DFT results

Formula	Space group	System	experiment	Theory	Remark	Result
SrCa2Ga4O9	R32	-	-	GW (G₀W₀@PBE)	-	calculated band gap 4.1 eV
Cu2HfTe3	P2_1/m	-	-	HSE06+D3(BJ)	-	calculated smallest direct gap 0.458 eV
Ni3PdPt4Sn4	Cm	-	-	SevenNet-l3i5 (machine-learned potential)	-	formation energy -0.3 eV/atom
elemental silicon	Ia-3	under uniaxial strain of +3% in the [110] direction, other dimensions fixed	-	DFT-HSE06	-	energy relative to the unstrained cell 9.516 meV/atom; uniaxial stress, positive in tension 5.495 GPa
Cu2HgZrS2Te2	C2	-	-	DFT-r2SCAN	-	calculated band gap 0.4 eV
Na3InCl6	R3	-	-	DFT-HSE06	-	calculated band gap 5.1 eV
Pd3SeS3Te2	P3m1	-	-	rev-vdW-DF2	-	density of states within about 0.2 eV of the Fermi level 0.480 states/eV per atom
Ru3Pt2Ag	Cm	-	-	SevenNet-0 (machine-learned potential)	-	volume 15 Å³/atom
RbZnInCl6	P312	-	-	evGW0@r2SCAN	-	calculated band gap 6.9 eV
Ba2ScBiO6	Fm-3m	-	-	DD-r2SCANH	-	calculated smallest direct gap 4.288 eV
TiNi	P4/nmm	-	-	DFT-r2SCAN	-	density of states within about 0.2 eV of the Fermi level 1.205 states/eV per atom; mean Fermi velocity 2.203 10⁵ m/s
Ti3Ta3Si4	Amm2	-	-	DFT-r2SCAN	-	volume 15 Å³/atom
Ir4AgCu	Amm2	-	-	SOGGA	-	density of states within about 0.2 eV of the Fermi level 1.248 states/eV per atom
Zr2WTiTe8	C2/m	-1.5% biaxial strain in the (100) plane	-	r2SCAN+rVV10	-	volume 28 Å³/atom
Ta4Mo3Ir	Pmmm	+2.4% biaxial strain parallel to (001)	-	DFT-HSE06	-	calculated band gap 0.0 eV
Zr4TaN4	I4/m	-	-	vdW-DF-cx	doubtful: it includes the strain energy of another functional's geometry	formation energy -1.9 eV/atom
BiGaSO6	P312	-	-	MS2	doubtful: it includes the strain energy of another functional's geometry	formation energy -1.2 eV/atom
PtAl5	P-3m1	-	-	DFT-r2SCAN	-	density of states within about 0.2 eV of the Fermi level 0.358 states/eV per atom
Pd5InSb	P4/mmm	-	-	DFT-PBEsol	-	formation energy -0.5 eV/atom
C16H6F4N2O2	P2_1/c	pressurized to 2 GPa	-	r2SCAN+D3(BJ)	-	change in volume -8.749 %
ordered NiAl0.5In0.5	Pmma	+1.2% shear deformation between [010] and [100]	-	DFT-PBEsol	-	density of states within about 0.4 eV of the Fermi level 0.471 states/eV per atom; energy relative to the unstrained cell 0.344 meV/atom; shear stress 0.614 GPa
Heusler MnCo2Si	-	-2.4% biaxial strain parallel to (001)	unstrained MnCo2Si (Fm-3m): saturation moment per atom 1.27 μB	DFT-r2SCAN	-	net magnetic moment 1.2 μB/atom
Nb2WVO8	Cmmm	-	-	DFT-PBEsol	not the ground state	density of states within about 0.4 eV of the Fermi level 0.508 states/eV per atom; spin polarisation near the Fermi level 13.73 %
Mg2Sn2SiO8	C2/m	-	-	PBEsol+D3(BJ)	-	mean electron effective mass 0.31 m_e
PuIn3	Pm-3m	-	-	DFT-r2SCAN	-	density of states within about 0.4 eV of the Fermi level 1.615 states/eV per atom; largest spin moment on one atom 5.558 μB
ordered Hf0.5Zr0.5Ni4As2	Cmmm	(100) in-plane biaxial strain of +2%, no out-of-plane cell relaxation	-	MACE-MPA-0 (machine-learned potential)	-	energy relative to the unstrained cell 11.87 meV/atom; mean in-plane stress, positive in tension 6.647 GPa
Ir3AgCu2	P3m1	(10-10) in-plane biaxial strain of +1%, no out-of-plane cell relaxation	-	DFT-r2SCAN	-	density of states within about 0.2 eV of the Fermi level 0.809 states/eV per atom; energy relative to the unstrained cell 4.262 meV/atom; mean in-plane stress, positive in tension 4.959 GPa
ZnSnO3	I4/mcm	-	ZnSnO3 (R-3): optical gap 3.7 eV (at an unstated temperature, by optical absorption)	DFT-r2SCAN	-	calculated smallest direct gap 1.216 eV
Mn5Co	P-62m	+4.5% shear deformation between [0001] and [11-20]	-	MACE-MPA-0 (machine-learned potential)	-	energy relative to the unstrained cell 3.711 meV/atom; shear stress 2.438 GPa
Ga3N2P	R32	in the Ga3N2As lattice	-	rVV10	-	calculated band gap 1.3 eV
W4AlGeC2	P-6m2	-	-	DFT (LDA)	doubtful: it includes the strain energy of another functional's geometry	formation energy 0.0 eV/atom
HgGeSe	P3m1	-	-	rev-vdW-DF2	-	calculated band gap 0.0 eV